Calculated properties

formula, space group, system, functional, remark, result, lab value
PdAu6Al, P4/mmm, -, r2SCAN meta-GGA, -, electronic density of states near the Fermi level (within about 0.4 eV) 0.316 states/eV per atom, -
Mg2TiO4, Imma, P = 8 GPa, r2SCAN meta-GGA, -, V/N 10.2 Å³/atom, -
C14H18Br2N2Pd, P-1, P = 2 GPa, HSE06+D3(BJ), -, m_e* 3.54 m_0, -
ordered Tl2S0.5Se0.5, C2/m, "(010) plane strained biaxially by -2.4%, remaining dimensions unchanged", HSE03, -, electronic density of states near the Fermi level (within about 0.2 eV) 0.071 states/eV per atom, -
Hg2Cd3Se5, R3m, -, GAM, -, calculated electronic band gap 0.00 eV, -
Rb3RhO4, I4/mmm, -, AM05, doubtful: it includes the strain energy of another functional's geometry, E_f -1.15 eV/atom, -
CuAlSTe, P1, -, MACE-MPA-0 (machine-learned potential), -, E_f -0.49 eV/atom, -
Ga2Al2B3As7, R3m, +1.5% biaxial strain in the (0001) plane, GGA-PBEsol, doubtful: the gap is so narrow that the bands may be crossed or inverted, calculated electronic band gap 0.02 eV, -
Co2RuNi2Al5, P4mm, "under uniaxial strain of -4.5% in the [001] direction, other dimensions fixed", r2SCAN meta-GGA, -, net magnetic moment μ 0.07 Bohr magnetons per atom, -
C2HCl5, P21/c, -, r2SCAN meta-GGA, doubtful: it includes the strain energy of another functional's geometry, E_f -0.29 eV/atom, -
Ta2WGe2, P4/mbm, "biaxial ε_∥ = -3%, (001) plane", r2SCAN meta-GGA, -, electronic density of states near the Fermi level (within about 0.2 eV) 0.493 states/eV per atom; strain energy per atom 33.49 meV per atom; avg. in-plane stress (+ = tension) -11.11 GPa, -
ilmenite LiNbO3, -, uniaxially strained by +1.5% along [1-100], GW (G0W0 from HSE06), -, calculated E_g^dir 6.355 eV, "unstrained LiNbO3 (R3c): smallest direct gap = 3.8 eV (single crystal, optical absorption)"
Cu4P2O9, Pnma, in the Ni4P2O9 lattice, r²SCAN+rVV10, -, net magnetic moment μ 0.27 Bohr magnetons per atom, -
LaAu2Cd2, I4/mmm, -, HSE06 hybrid DFT, -, lowest optical-branch frequency at the BZ center (negative for an imaginary mode) 54.86 1/cm, -
CsErTe2, R-3m, -, MACE-MPA-0 (machine-learned potential), -, c44 14.52 GPa; Hill-averaged Poisson ratio 0.252; isotropic aggregate V_P 2.812 km s⁻¹; transverse acoustic velocity v_T in polycrystalline form 1.620 km s⁻¹; Debye characteristic temperature from elastic data 156.9 K, -
MoFe3B4, Cc, -, optPBE-vdW, doubtful: it includes the strain energy of another functional's geometry, energy per atom referenced to the Pm atomic arrangement 30.15 meV per atom, -
Ti2TaAl3, Cmmm, uniaxially strained by -2.4% along [100], r2SCAN meta-GGA, -, reflectance (589 nm) 50.20 %; real refractive index (589 nm) 2.950; extinction coefficient at 589 nm 2.844; real refractive index (193 nm) 2.164; extinction coefficient at 193 nm 2.459, -
CrAsS4, -, sheet, r2SCAN meta-GGA, -, workfunction 5.86 eV, -
La3Ag2NiSn3, P-62m, -, DFT-LDA, -, electronic density of states near the Fermi level (within about 0.2 eV) 0.737 states/eV per atom, -
Nd2CuO4, I4/mmm, -, GGA-PBEsol, -, D_calc 7.765 g/cm3; mean nearest-neighbor separation 2.146 angstrom; unit cell dimension a 3.892 angstrom; c-axis lattice parameter 11.75 angstrom; average Nd-site bond length (8 nearest neighbors) 2.446 angstrom, "density = 7.3 g/cm³ (tetragonal), a = 3.938, c = 12.14 Å (20 K, diffraction)"
B3 BeS, -, "biaxial ε_∥ = -0.75%, (111) plane", WC, -, calculated electronic band gap 2.86 eV, unstrained BeS (F-43m): band gap = 5.5 eV
KH, Fm-3m, -, PET-OMat-S (machine-learned potential), -, isotropic aggregate V_P 4.356 km s⁻¹; transverse acoustic velocity v_T in polycrystalline form 2.691 km s⁻¹; Debye characteristic temperature from elastic data 309.9 K, -
WReS2Te2, Cm, -, rVV10, -, V/N 22.5 Å³/atom, -
ordered Hf1.5Zr3Ti1.5FeSe2, P31m, P = 3 GPa, r2SCAN meta-GGA, -, calculated electronic band gap 0.00 eV, -